DFT results

## TiRhPdAg (space group Pmmm), fixed ZrRhPdAg cell
PET-MAD-S 1.6 (machine-learned potential) results
remark: without LO-TO splitting
highest-frequency Γ mode without LO–TO splitting: 196 cm⁻¹

## NbNi2Si2 (space group I4/mmm)
AM05 results
remark: without LO-TO splitting
highest-frequency Γ mode without LO–TO splitting: 555 cm⁻¹

## YCuAg (space group C2/m)
DFT-PBEsol results
remark: without LO-TO splitting
highest-frequency Γ mode without LO–TO splitting: 220 cm⁻¹

## LiBrF6 (space group R-3m)
DFT-PBEsol results
remark: without LO-TO splitting
highest-frequency Γ mode without LO–TO splitting: 567 cm⁻¹

## ordered Fe4CoSn0.5Si0.5 (space group I4/mmm)
DFT (r2SCAN) results
remark: without LO-TO splitting
highest-frequency Γ mode without LO–TO splitting: 309 cm⁻¹

## SnP (tin monophosphide) (space group C2/m)
rVV10 results
remark: without LO-TO splitting
highest-frequency Γ mode without LO–TO splitting: 294 cm⁻¹

## SrPtGe3 (space group I4mm), +3.6% uniaxial strain along [001]
PET-MAD-S 1.6 (machine-learned potential) results
remark: without LO-TO splitting
highest-frequency Γ mode without LO–TO splitting: 207 cm⁻¹

## SrMg2H6 (space group P-31m), (11-20) biaxial strain, ε = -1.5%
DFT (LDA) results
remark: without LO-TO splitting
highest-frequency Γ mode without LO–TO splitting: 1369 cm⁻¹

## ordered BaMg0.5Cd0.5ZnSe3 (space group C2/m), +1.6% equibiaxial strain in (010), other strain components zero
DFT-PBEsol results
remark: without LO-TO splitting
highest-frequency Γ mode without LO–TO splitting: 234 cm⁻¹

## Na2InNbO4 (space group I-42m)
DFT-PBEsol results
remark: without LO-TO splitting
highest-frequency Γ mode without LO–TO splitting: 790 cm⁻¹

## TiIr2Cu (space group P4/mmm)
DFT-PBEsol results
remark: without LO-TO splitting
highest-frequency Γ mode without LO–TO splitting: 236 cm⁻¹

## CsNa2RhCl6 (space group R-3), at 6 gigapascals
SevenNet-0 (machine-learned potential) results
remark: without LO-TO splitting
highest-frequency Γ mode without LO–TO splitting: 309 cm⁻¹

## BiInO3 (bismuth indate) (space group Pna21), +1.5% equibiaxial strain in (010), other strain components zero
DFT (r2SCAN) results
remark: without LO-TO splitting
highest-frequency Γ mode without LO–TO splitting: 577 cm⁻¹

## TaGaP (space group P4/nmm)
hybrid DFT (HSE06) results
remark: without LO-TO splitting
highest-frequency Γ mode without LO–TO splitting: 348 cm⁻¹

## YNi4In (space group F-43m)
SevenNet-0 (machine-learned potential) results
remark: without LO-TO splitting
highest-frequency Γ mode without LO–TO splitting: 269 cm⁻¹

## CS2 (space group Cmce), at 6 GPa
rev-vdW-DF2 results
remark: without LO-TO splitting
highest-frequency Γ mode without LO–TO splitting: 1520 cm⁻¹
lab value: CS2 (Cmce) at ambient pressure: highest zone-centre phonon = 1530 cm⁻¹ (ATR infrared)

## Na2CdSnBr6 (space group R3)
DFT-PBEsol results
remark: without LO-TO splitting
highest-frequency Γ mode without LO–TO splitting: 153 cm⁻¹

## ordered Ga0.5Al0.5As0.5Sb0.5 (space group Pmc21), +1% equibiaxial strain in (100), other strain components zero
DFT-PBEsol results
remark: without LO-TO splitting
highest-frequency Γ mode without LO–TO splitting: 337 cm⁻¹

## LaO2 (space group C2/m)
DFT-PBEsol results
remark: without LO-TO splitting
highest-frequency Γ mode without LO–TO splitting: 864 cm⁻¹

## PbGeP2 (space group I-42d)
hybrid DFT (HSE06) results
remark: without LO-TO splitting
highest-frequency Γ mode without LO–TO splitting: 389 cm⁻¹

## Pb2TiNbO6 (space group P4/mmm)
hybrid DFT (HSE06) results
remark: without LO-TO splitting
highest-frequency Γ mode without LO–TO splitting: 610 cm⁻¹

## ordered GeS0.2Se0.2Te0.6 (space group Cm)
DFT-PBEsol results
remark: without LO-TO splitting
highest-frequency Γ mode without LO–TO splitting: 232 cm⁻¹

## Li2Sr2PAs (space group P-6m2)
DFT-PBEsol results
remark: without LO-TO splitting
highest-frequency Γ mode without LO–TO splitting: 410 cm⁻¹

## BaCaZnBi2 (space group Cmc21), (001) biaxial strain, ε = +1%
PET-OMAD-S+D3(BJ) (machine-learned potential) results
remark: without LO-TO splitting
highest-frequency Γ mode without LO–TO splitting: 229 cm⁻¹